Simulation summary

With HSE06, we obtain for MgHg2Be2Te5 (Imm2) a volume of 29.4 Å³/atom.
Calculations on CoAlCl6 (C2/m) with rev-vdW-DF2 yield a volume of 21.0 Å³/atom.
Calculations on face-centered cubic Ar with r2SCAN+D3(BJ) (remark: doubtful) yield a volume of 37.1 Å³/atom.
Calculations on Zr2NbSi2 (P4/mbm) ([110] axis strained uniaxially by -1.2%) with r2SCAN yield a volume of 17.6 Å³/atom.
With CHGNet 0.3.0 (machine-learned potential), we obtain for Cd3Zn3SeTe5 (P2/m) (at p = 3 GPa) a volume of 25.0 Å³/atom.
With PET-MAD-S 1.6+D3(BJ) (machine-learned potential), we obtain for C18H12Br4 (P-1) a volume of 12.7 Å³/atom.
Calculations on Ti3S4SeTe (P3m1) (at p = 2 GPa) with rev-vdW-DF2 yield a volume of 19.4 Å³/atom.
With r2SCAN, we obtain for Mg3Zn3Se5Te (P3m1) a volume of 25.4 Å³/atom.
Calculations on ZrTe2 (P6_3mc) ([11-20] axis strained uniaxially by +3.6%) with r2SCAN+D3(BJ) yield a volume of 32.1 Å³/atom.
Calculations on K3Tl3H4F2 (C2) with r2SCAN yield a volume of 21.6 Å³/atom.
Calculations on Be2Zn2STe3 (Pmm2) (at p = 1.5 GPa) with MACE-MPA-0 (machine-learned potential) yield a volume of 23.3 Å³/atom.
With PBEsol, we obtain for FeSn4 (P4/mcc) (+1% biaxial strain in the (001) plane) a volume of 22.2 Å³/atom.
Calculations on Na6CdSn2 (C2/m) ((100) in-plane biaxial strain of -1%) with PBEsol yield a volume of 28.0 Å³/atom.
Calculations on Heusler PrAg2In with SevenNet-l3i5 (machine-learned potential) (remark: not the ground state) yield a volume of 23.3 Å³/atom. When PrAg2In (Fm-3m) is measured, the volume is 22.13 Å³/atom (diffraction).
Calculations on SbCl3 (P-31m) with r2SCAN+rVV10 yield a volume of 29.3 Å³/atom.
Calculations on GdIn2 (P6/mmm) with PBEsol yield a volume of 24.7 Å³/atom.
With r2SCAN, we obtain for Ir2Bi5O12 (C2/m) a volume of 14.5 Å³/atom.
With MACE-MPA-0 (machine-learned potential), we obtain for Nd2InNO3 (I4mm) a volume of 15.5 Å³/atom.
With TM, we obtain for Fe2NiAl3 (P4/mmm) a volume of 11.5 Å³/atom.
Calculations on C14H8AuBi6O2 (P-1) (at p = 3 GPa) with rVV10 yield a volume of 13.6 Å³/atom.
Calculations on Cu2GaAlO4 (P-3m1) ((0001) in-plane biaxial strain of +0.8%) with PET-MAD-S 1.6 (machine-learned potential) yield a volume of 10.6 Å³/atom.
Calculations on YbFCl (P4/nmm) (at 6 GPa) with r2SCAN (remark: doubtful: two programs disagree under PBEsol) yield a volume of 14.7 Å³/atom.
With PET-MAD-S 1.6 (machine-learned potential), we obtain for RbGeCl3 (Amm2) a volume of 29.3 Å³/atom. Measurements on RbGeCl3 (P21/m) find a volume of 30.86 Å³/atom (diffraction).
With r2SCAN, we obtain for Ag2HgGeO4 (Fmm2) a volume of 15.2 Å³/atom.